Calculated properties

cubic Ag2C (space group No. 225)
functional: PET-OMAD-S (machine-learned potential)
volume: 14.0 Å3/atom

orthorhombic Ca3In2Ga (space group No. 65)
functional: HSE
volume: 27.4 Å3/atom

rhombohedral Mg2Pt3Si (space group No. 166)
functional: SevenNet-l3i5 (machine-learned potential)
volume: 16.4 Å3/atom

rhombohedral Zr3SeS5 (space group No. 146)
functional: PET-OMat-S+D3(BJ) (machine-learned potential)
volume: 22.3 Å3/atom

trigonal Hg4Zn2S3Se3 (space group No. 156)
functional: DFT-LDA
volume: 24.4 Å3/atom

trigonal CsK2I3 (space group No. 164)
functional: HSE
volume: 50.0 Å3/atom

monoclinic Ga4Se3S2 (space group No. 12)
functional: DFT-LDA
volume: 19.4 Å3/atom

monoclinic Ga2Al2NSb3 (space group No. 8)
functional: HSE
volume: 23.3 Å3/atom

monoclinic NaCd2GaSe3S (space group No. 8)
functional: MACE-MPA-0+D3(BJ) (machine-learned potential)
volume: 26.5 Å3/atom

NiCuTe (space group P4/nmm)
functional: r²SCAN
volume: 15.9 Å3/atom

orthorhombic IrRh3 (space group No. 47)
functional: r2SCAN+SOC
volume: 13.8 Å3/atom

full-Heusler MnCo2Sn
functional: r²SCAN
volume: 13.2 Å3/atom
experimental value: volume = 13.57 Å³/atom (diffraction)

Ag2NbAsO6 (space group P-1)
functional: GGA-PBEsol
volume: 14.3 Å3/atom

tetragonal CaIrRuSi2 (space group No. 119)
functional: HSE
volume: 16.7 Å3/atom

3R-tungsten disulphide (space group No. 160), +1.5% biaxial strain in the (0001) plane
functional: r2SCAN+D3(BJ)
volume: 18.4 Å3/atom
experimental value: unstrained WS2 (R3m): volume = 17.74 Å³/atom (diffraction)

monoclinic Cu2CoIrS4 (space group No. 6)
functional: r2SCAN+rVV10
volume: 17.0 Å3/atom

Nb3VC2N2 (space group Pmm2)
functional: GGA-PBEsol
volume: 10.3 Å3/atom

Cu2HgSnSTe3 (space group Cm), at 4.5 GPa
functional: r²SCAN
volume: 25.9 Å3/atom

rhombohedral KNa2P (space group No. 160)
functional: WC
volume: 30.0 Å3/atom

tetragonal InTlBi2 (space group No. 122)
functional: GGA-PBEsol
volume: 39.1 Å3/atom

monoclinic Cs2Na3LiAsP (space group No. 6)
functional: PET-OMat-S (machine-learned potential)
volume: 32.2 Å3/atom

tetragonal BaCrNiAs2 (space group No. 119)
functional: r2SCAN+rVV10
remark: doubtful
volume: 20.7 Å3/atom

orthorhombic Ga3AlPAs3 (space group No. 25), +1.5% biaxial strain in the (001) plane
functional: GGA-PBEsol
volume: 22.4 Å3/atom

monoclinic Ca2AuCu3 (space group No. 8)
functional: r²SCAN
volume: 19.2 Å3/atom